First-principles data

ordered GeS0.25Se1.75 (space group C2), +1.5% biaxial strain in the (010) plane by PBE+D3(BJ) (remark: doubtful: it relaxed to a cell whose proportions differ from the given one's by over 8%) => volume 26.5 Å³ per atom
CuAu-ordered Ga0.5Al0.5As (space group P-4m2), -0.5% biaxial strain in the (001) plane by PET-OMAD-S (machine-learned potential) => volume 22.7 Å³ per atom
ordered PbGe0.25Sn0.75 (space group P2) by DFT (PBEsol) => volume 36.0 Å³ per atom
CuAu-ordered GaSb0.5As0.5 (space group P-4m2), +0.8% biaxial strain in the (100) plane by optB88-vdW => volume 27.6 Å³ per atom
Co7PtPd6 (space group P4/mmm) by DFT (PBEsol) => volume 12.7 Å³ per atom
TiSiO4 (space group P2_1/c) by DFT (PBE) => volume 9.3 Å³ per atom
YScN2 (space group P3m1) by MACE-MPA-0 (machine-learned potential) => volume 13.2 Å³ per atom
Y3Co2Ge2 (space group Pbcm) by DFT (PBE) => volume 19.5 Å³ per atom
Ba4Bi3 (space group I-43d) by DFT (r2SCAN) => volume 43.4 Å³ per atom; vs lab value: volume = 41.94 Å³/atom (diffraction)
Sr2RuSnO6 (space group P4/mmm) by DFT (PBE) (remark: not the ground state) => volume 13.2 Å³ per atom
WMoN2 (space group P-3m1), +1% biaxial strain in the (11-20) plane by DFT (r2SCAN) => volume 10.2 Å³ per atom
Cr2MoCN2 (space group Amm2), at 2 GPa by MACE-MPA-0 (machine-learned potential) => volume 8.7 Å³ per atom
PbAl2ZrO6 (space group P4/mmm) by SevenNet-0+D3(BJ) (machine-learned potential) => volume 10.3 Å³ per atom
TaMoS3Se (space group P3m1) by optB88-vdW => volume 20.0 Å³ per atom
Fe (space group Im-3m) by DFT (r2SCAN) (remark: doubtful) => volume 11.7 Å³ per atom; vs lab value: volume = 11.77 Å³/atom (300 K, diffraction)
NiO (space group P4/nmm) by vdW-DF-C09 => volume 9.6 Å³ per atom; vs lab value: NiO (Fm-3m): volume = 9.08 Å³/atom (diffraction)